Compound; Space group; System; Theory; Remark; Result; experiment
CoAg8; I4/mmm; -; EAM (force field); -; bulk modulus 112 GPa; -
ScHf2Cr9; R-3m; -; MACE-MPA-0 (machine-learned potential); without LO-TO splitting; highest phonon wavenumber at q = 0 (without LO–TO splitting) 286 cm⁻¹; -
LuAl2Ga6; P6/mmm; -; DFT (PBEsol); -; heat of formation -0.12 eV atom⁻¹; -
Ti2RuAl2; R3m; -; SevenNet-0 (machine-learned potential); -; "elastic stiffness coefficient c44 13.38 GPa; Poisson's ratio ν_H in the Hill approximation 0.430; longitudinal wave speed c_L in a polycrystal 5.340 km s⁻¹; shear sound speed (polycrystalline) 1.875 km s⁻¹; Debye temperature from elastic constants 252.2 K"; -
W; Pm-3n; -; DFT (PBEsol); -; volume per atom 16.0 A^3/atom; volume 16.42 Å³/atom (diffraction)
ZnInGaSe3Te; P1; -2.4% uniaxial strain along [100]; HSE06 hybrid DFT; -; calculated bandgap 1.94 eV; -
Sc2Ni2Zn; Immm; -2.25% biaxial strain in the (010) plane; r2SCAN meta-GGA; -; "density of states within about 0.2 eV of the Fermi energy 0.615 states/eV per atom; E_strain 10.53 meV/atom; average in-plane stress (tensile positive) -4.611 GPa"; -
Hf8GaN4; I4/m; -; MACE-MPA-0 (machine-learned potential); without LO-TO splitting; highest phonon wavenumber at q = 0 (without LO–TO splitting) 468 cm⁻¹; -